{"compound": "indium monobismuthide (InBi)", "space_group": "I4/m, no. 87", "method": "HSE", "calculated E_gap [eV]": 0.00}
{"compound": "CsRbH2S2", "space_group": "Pm, no. 6", "system": "(100) plane strained biaxially by +1.5%", "method": "HSE", "calculated E_gap [eV]": 4.10}
{"compound": "chalcopyrite CuBS2", "system": "(100) plane strained biaxially by +1.5%", "method": "r²SCAN", "calculated E_gap [eV]": 2.05, "observed": "unstrained CuBS2 (I-42d): band gap = 3.61 eV (powder, UV-Vis diffuse reflectance)"}
{"compound": "Ta3Rh5", "space_group": "Amm2, no. 38", "system": "at the lattice parameters of Mo3Rh5", "method": "r2SCAN+SOC", "calculated E_gap [eV]": 0.00}
{"compound": "In4Se3S", "space_group": "Cm, no. 8", "method": "DD-r2SCANH", "calculated E_gap [eV]": 1.63}
{"compound": "magnesium carbonate (MgCO3)", "space_group": "P321, no. 150", "system": "+1% axial strain in the [0001] direction", "method": "GW (G0W0 from r2SCAN)", "calculated E_gap [eV]": 8.41}
{"compound": "Mg2PbSnS4", "space_group": "Pmm2, no. 25", "system": "at the lattice parameters of Mg2PbSnSe4", "method": "DFT-LDA", "calculated E_gap [eV]": 0.88}
{"compound": "Ta3Nb3CN2", "space_group": "P3m1, no. 156", "method": "LDA (VWN)", "calculated E_gap [eV]": 0.00}
{"compound": "BeCd3Te4", "space_group": "R3m, no. 160", "method": "r2SCAN0", "calculated E_gap [eV]": 2.79}
{"compound": "Hg3Ag", "space_group": "Cmmm", "method": "HSE", "calculated E_gap [eV]": 0.00}
{"compound": "Zn2MgO3", "space_group": "P-3m1", "method": "PBE0", "calculated E_gap [eV]": 4.38, "observed": "Zn2MgO3 (alloy, P63mc): band gap = 3.99 eV (film, optical transmission)"}
{"compound": "ScNaTe2", "space_group": "R3m, no. 160", "system": "at the lattice parameters of ScAgTe2", "method": "revTPSS", "calculated E_gap [eV]": 1.10, "observed": "unstrained ScNaTe2 (R-3m): band gap = 1.2 eV (powder, optical absorption)"}
{"compound": "SiGe5P6", "space_group": "Cm, no. 8", "method": "rMS-RPBEl", "remark": "doubtful: so small a gap may close between the k-points", "calculated E_gap [eV]": 0.09}
{"compound": "NbTe", "space_group": "P-6m2", "method": "HSE12", "calculated E_gap [eV]": 0.00}
{"compound": "cobalt monoaluminide (CoAl)", "space_group": "P213, no. 198", "method": "OFR2", "remark": "doubtful: the gap is so narrow that the bands may be crossed or inverted", "calculated E_gap [eV]": 0.02, "observed": "CoAl (Pm-3m): band gap = 0 eV (metallic, no gap)"}
{"compound": "ZnTlAlSe3Te", "space_group": "P1, no. 1", "system": "(001) plane strained biaxially by -1.5%", "method": "TASK", "calculated E_gap [eV]": 1.09}
{"compound": "Bi3O4Cl", "space_group": "P4/mmm, no. 123", "method": "HSE", "calculated E_gap [eV]": 1.96, "observed": "Bi3O4Cl (phase not stated): band gap = 2.8 eV"}
{"compound": "ZrTiVN3", "space_group": "P312, no. 149", "method": "r²SCAN", "calculated E_gap [eV]": 0.00}
{"compound": "KRbAl2Se4", "space_group": "Pm", "system": "on the lattice of KRbAl2S4", "method": "r²SCAN", "calculated E_gap [eV]": 3.32}
{"compound": "MnAu5", "space_group": "P-62m, no. 189", "system": "3 GPa", "method": "PBEsol+DMFT", "calculated E_gap [eV]": 0.00}
{"compound": "Mg3GeC2N6", "space_group": "C2/m, no. 12", "method": "revTPSS", "calculated E_gap [eV]": 2.34}
{"compound": "TaCo3Al2", "space_group": "P4/mmm, no. 123", "method": "GGA-PBEsol", "calculated E_gap [eV]": 0.00}
{"compound": "LaLiAuAg", "space_group": "R3m, no. 160", "system": "at the lattice parameters of LaPdAuAg", "method": "HSE03", "calculated E_gap [eV]": 0.00}
{"compound": "HgInPTe", "space_group": "R3m", "system": "+3% biaxial strain in the (10-10) plane, other dimensions held", "method": "DFT-LDA", "calculated E_gap [eV]": 0.00}
{"compound": "TaNb", "space_group": "P21/m, no. 11", "method": "HSEsol", "calculated E_gap [eV]": 0.00}
{"compound": "TaHfV2N4", "space_group": "Pmm2, no. 25", "method": "PBEsol+DMFT", "calculated E_gap [eV]": 0.00}
{"compound": "Ca2FeCo3Si2P2", "space_group": "C2, no. 5", "system": "(001) plane strained biaxially by +1.2%", "method": "optB88-vdW", "calculated E_gap [eV]": 0.00}
{"compound": "ZrSn2S5Se", "space_group": "P3m1, no. 156", "system": "+1.6% (0001) biaxial strain, out-of-plane dimension fixed", "method": "sX-LDA", "calculated E_gap [eV]": 1.38}
{"compound": "scandium orthovanadate (ScVO4)", "space_group": "P2/c, no. 13", "system": "3 GPa", "method": "HSE", "calculated E_gap [eV]": 3.37, "observed": "ScVO4 (I41/amd) at ambient pressure: optical gap = 3.49 eV (77 K, lowest band of the luminescence excitation spectrum)"}
{"compound": "CsAlC2S6", "space_group": "R-3", "method": "TASK", "calculated E_gap [eV]": 1.48}
{"compound": "MgZn4S5", "space_group": "R3m, no. 160", "system": "at the lattice parameters of MgCd4S5", "method": "B1WC", "calculated E_gap [eV]": 2.38}
{"compound": "Fe2Pd3Au", "space_group": "P4/mmm, no. 123", "method": "GGA-PBEsol", "calculated E_gap [eV]": 0.00}